Simulation summary

Crystal; Space group; Case; measured; Functional; Remark; Average volume per atom [Å³/atom]
L21 MnFe2Al; -; uniaxially strained by +1.6% along [110]; -; DFT-PBEsol; not the ground state; 11.1
hexagonal ordered Mo0.5W0.5N; #187; biaxial ε_∥ = +2.4%, (10-10) plane; -; DFT-PBEsol; -; 10.4
laffittite (AgHgAsS3); -; biaxial ε_∥ = +0.5%, (001) plane; unstrained AgHgAsS3 (Cc): volume = 21.86 Å³/atom (diffraction); PET-OMat-S (machine-learned potential); -; 23.7
monoclinic Ag3Cu9Sn4; #6; uniaxially strained by +3% along [001]; -; RPBE; -; 16.8
monoclinic ordered Mg0.25Hg0.75Se; #6; -; -; SevenNet-0+D3(BJ) (machine-learned potential); -; 28.7
monoclinic Ta5SbAs3; #8; -; -; DFT-PBEsol; -; 18.5
Mn5Si3-type Ta5Si3; -; -; Ta5Si3 (I4/mcm): volume = 15.44 Å³/atom (diffraction); DFT-PBE; -; 16.1
monoclinic CdZnW2O8; #3; under 10 GPa; -; DFT-PBEsol; -; 11.1
monoclinic TaSi3C2Ge2; #6; -; -; DFT-PBE; -; 14.6
Hg5S3Se2; R3m; -; -; PET-MAD-S 1.6 (machine-learned potential); -; 27.6
orthorhombic ordered Ge0.5Si2.5C; #25; biaxial ε_∥ = +0.5%, (001) plane; -; DFT-PBE; -; 15.3
cubic Fe; #225; -; Fe (Im-3m): volume = 11.64 Å³/atom (10 K, diffraction); MACE-MPA-0 (machine-learned potential); -; 10.3
hexagonal Mg7Ti; #187; biaxial ε_∥ = -0.75%, (0001) plane; -; SevenNet-l3i5 (machine-learned potential); -; 21.8
orthorhombic Ba2SrTi3O9; #25; uniaxially strained by +1% along [010]; -; DFT (r2SCAN); -; 12.7
rock-salt LaSb; #225; biaxial ε_∥ = +1%, (001) plane; unstrained LaSb (Fm-3m): volume = 34.17 Å³/atom (diffraction); revPBE+D3(BJ)-ATM; -; 34.2
orthorhombic TiGeSi; #26; -; -; DFT-PBEsol; -; 15.1